| Compound | Symmetry | System | Method | Remark | Result | observed |
|---|---|---|---|---|---|---|
| scheelite-type SrZnF$_4$ | - | - | PET-MAD-S 1.6+D3(BJ) (machine-learned potential) | - | V/N 14.2 Å^3/atom | volume 14.42 Å³/atom (diffraction) |
| Cu$_2$Ti$_4$SbP$_5$ | Fmm2, #42 | - | r²SCAN | - | average nearest-neighbor distance around P (CN = 5) 2.555 Å | - |
| NaGeP | R3m, #160 | - | PET-OMAD-S (machine-learned potential) | - | single-crystal elastic constant C44 16.10 GPa; Poisson's ratio ν$_H$ in the Hill approximation 0.228; polycrystalline longitudinal sound velocity 4.762 km s⁻¹; speed of sound (shear waves, polycrystal) 2.827 km s⁻¹; Debye temperature derived from elastic moduli 335.6 K | - |
| BaSrCa2Bi2O | I4mm | - | vdW-DF3-opt2 | - | CBM effective mass 0.14 m_0 | - |
| BaCd$_2$N$_2$ | P-3m1, #164 | - | PBEsol | - | V/N 17.4 Å^3/atom | - |
| Nb$_2$CrMn | Fm-3m, #225 | uniaxial strain ∥ [001]: +1% | HSE06 | - | V/N 14.3 Å^3/atom | - |
| Mn$_2$BiS | R-3m, #166 | - | r²SCAN | - | V/N 20.8 Å^3/atom | - |
| InGaSe2 | P3m1 | at 2 GPa | PET-MAD-S 1.6+D3(BJ) (machine-learned potential) | - | lowest optical phonon frequency at Γ (imaginary shown as negative) 25.13 cm^-1 | - |
| Sc$_2$HfGa | P4/mmm, #123 | - | optB86b-vdW | - | DOS near E$_F$ (about ±0.2 eV) 0.938 states/eV per atom; average electron speed at the Fermi level 2.788 10⁵ m/s | - |
| Mo$_2$S$_2$SeTe | P3m1, #156 | - | optB88-vdW | - | formation energy -0.50 eV/atom | - |
| RbPbSbBr2Cl4 | C2 | - | HSE06 | - | V/N 38.3 Å^3/atom | - |
| CaO2 | C2/c | - | r²SCAN | - | a-axis length 7.086 Å; unit-cell parameter b 3.557 Å; lattice constant c 6.691 Å; calculated density 3.242 g/cm^3; mean nearest-neighbor separation 1.789 Å; angle between the a and c axes of the conventional cell 118.9 deg | CaO2 (I4/mmm): density 3.23 g/cm³ |
| CuNiP | F-43m | - | LDA | - | DOS near E$_F$ (about ±0.2 eV) 0.566 states/eV per atom; average electron speed at the Fermi level 6.536 10⁵ m/s | - |
| NbW3 | P42/mmc | - | PBEsol | - | theoretical band gap E$_g$ 0.00 eV | - |
| Be2SSe | I-42d | at 10 GPa | HSE06 | - | theoretical band gap E$_g$ 3.49 eV | - |
| MnGeO$_3$ ilmenite | - | - | r²SCAN | without LO-TO splitting | ω$_{max}$(Γ) 692 cm^-1 | - |